Calculated properties

## SrIrGe3 [I4mm], (100) surface, 13.3 Å film
DFT (PBEsol) results
density of states within about 0.2 eV of the Fermi level: 0.438 states/eV per atom

## Ta2RuAl3 [P6_3/mmc], (10-10)-oriented surface, 4.4-Å-thick slab
optB88-vdW results
density of states within about 0.2 eV of the Fermi level: 0.570 states/eV per atom

## HfVGa, (100) film, about 9 Å thick (on the ordered crystal's own axes), with Al for the outermost Ga
DFT (r2SCAN) results
density of states within about 0.2 eV of the Fermi level: 0.946 states/eV per atom

## Nb7Ir6 [R-3m], (10-11)-oriented surface, 13.4-Å-thick slab
v2-sregTM results
density of states within about 0.2 eV of the Fermi level: 1.032 states/eV per atom

## Ti2AgAl3 [P3m1]
DFT (PBEsol) results
density of states within about 0.2 eV of the Fermi level: 0.714 states/eV per atom
shear modulus (Hill average): 36.85 GPa
Young's modulus (Hill average): 98.97 GPa
elastic constant C11: 151.2 GPa
elastic constant C12: 88.75 GPa
elastic constant C13: 59.19 GPa

## Fe2Co5Ge [Pbam], (100)-oriented surface, 12.2-Å-thick slab
HISS results
density of states within about 0.2 eV of the Fermi level: 0.171 states/eV per atom
spin polarisation near the Fermi level: 19.89 %
largest spin moment on one atom: 3.338 μB

## MoCoGe4 [Pmc2_1], (010)-oriented surface, 16.1-Å-thick slab
DFT (PBEsol) results
density of states within about 0.2 eV of the Fermi level: 0.551 states/eV per atom

## PdNi4, slab model of the (110) surface, slab thickness ca. 8 Å, Miller indices {210} in the underlying cubic lattice, Fe substitution at the outermost Ni positions
DFT (r2SCAN) results
density of states within about 0.2 eV of the Fermi level: 0.793 states/eV per atom
spin polarisation near the Fermi level: -62.29 %
largest spin moment on one atom: 3.359 μB

## Ag3Al [C2/c]
HSEsol results
density of states within about 0.2 eV of the Fermi level: 0.229 states/eV per atom

## Ca2N2I [C2/c], (010)-oriented surface, 6.1-Å-thick slab
DFT (PBEsol) results
density of states within about 0.2 eV of the Fermi level: 0.383 states/eV per atom

## Ni3ZnAl2 [P4/mmm], (110)-oriented surface, 4.1-Å-thick slab
r2SCAN+rVV10 results
density of states within about 0.2 eV of the Fermi level: 0.621 states/eV per atom

## YRu2GeSi [I4mm], (100)-oriented surface, 8.3-Å-thick slab
r2SCAN+rVV10 results
density of states within about 0.2 eV of the Fermi level: 0.724 states/eV per atom

## Ti2MoFe [P4/mmm], (110)-oriented surface, 8.5-Å-thick slab
hybrid DFT (HSE06) results
density of states within about 0.2 eV of the Fermi level: 0.832 states/eV per atom

## SrPt2In2 [C2/m]
DFT (r2SCAN) results
density of states within about 0.2 eV of the Fermi level: 0.385 states/eV per atom

## VSn2Se6 [R-3], 2D form, N = 2 layers
r2SCAN+rVV10 results
remark: doubtful: the cells may differ in a second way, such as a distortion that only some of them made, so their differences needn't come from the stated change
density of states within about 0.2 eV of the Fermi level: 0.249 states/eV per atom

## Sr6GeN2 [C2/m]
r2SCAN+SOC results
density of states within about 0.2 eV of the Fermi level: 0.515 states/eV per atom

## Ti4SbN2S [P-6m2], (11-20) surface, 7.9 Å film
BLYP results
density of states within about 0.2 eV of the Fermi level: 0.609 states/eV per atom

## TiMnIrZn [F-43m], (110)-oriented surface, 6.3-Å-thick slab
mBEEF results
remark: doubtful
density of states within about 0.2 eV of the Fermi level: 0.650 states/eV per atom
spin polarisation near the Fermi level: -22.75 %
largest spin moment on one atom: 4.081 μB

## Ta4Mo [R-3m]
DFT (r2SCAN) results
density of states within about 0.2 eV of the Fermi level: 1.040 states/eV per atom

## MgYPd, slab model of the (001) surface, thickness t ≈ 13 Å (ordered-cell indices)
SOGGA results
density of states within about 0.2 eV of the Fermi level: 0.797 states/eV per atom

## AgCu8 [R-3], (10-11)-oriented surface, 7.6-Å-thick slab
SG4 results
density of states within about 0.2 eV of the Fermi level: 0.336 states/eV per atom

## NiAu2Zn2 [C2/m], (001) surface, 10.6 Å film
vdW-DF2 results
density of states within about 0.2 eV of the Fermi level: 0.415 states/eV per atom

## ErPt [Pnma]
TASK results
density of states within about 0.2 eV of the Fermi level: 1.645 states/eV per atom
spin polarisation near the Fermi level: -71.44 %
largest spin moment on one atom: 2.743 μB
expt.: ordered moment 8.1 μB (polycrystal, for Er, 4.2 K, neutron diffraction)

## Cu6Zn [R-3], (10-11)-oriented surface, 12.7-Å-thick slab
DFT (r2SCAN) results
density of states within about 0.2 eV of the Fermi level: 0.297 states/eV per atom

## ScAgZn2 [Fm-3m], (110)-oriented surface, 9.0-Å-thick slab
DFT (PBEsol) results
density of states within about 0.2 eV of the Fermi level: 0.424 states/eV per atom

## Ba6Mg5Ag [Cmmm], (100)-oriented surface, 9.0-Å-thick slab
DFT (PBEsol) results
density of states within about 0.2 eV of the Fermi level: 1.143 states/eV per atom

## WPt2Cu [P4/mmm], (110) surface, 7.8 Å film
DFT (PBEsol) results
density of states within about 0.2 eV of the Fermi level: 0.693 states/eV per atom

## TaWMoSi6 [I4mm], (110) surface, 4.5 Å film
r2SCAN+SOC results
density of states within about 0.2 eV of the Fermi level: 0.618 states/eV per atom

## V5Cu [Cmmm], (010)-oriented surface, 12.0-Å-thick slab
HISS results
density of states within about 0.2 eV of the Fermi level: 0.874 states/eV per atom

## Co2GaAl, (110) film, about 8 Å thick
HSEsol results
density of states within about 0.2 eV of the Fermi level: 0.327 states/eV per atom

## Hf2GaN [R-3m]
optB86b-vdW results
density of states within about 0.2 eV of the Fermi level: 0.363 states/eV per atom
mean Fermi velocity: 5.140 10⁵ m/s

## TiVRuSn [F-43m]
r2SCAN+D3(BJ) results
density of states within about 0.2 eV of the Fermi level: 0.104 states/eV per atom
spin polarisation near the Fermi level: -73.90 %
largest spin moment on one atom: 2.516 μB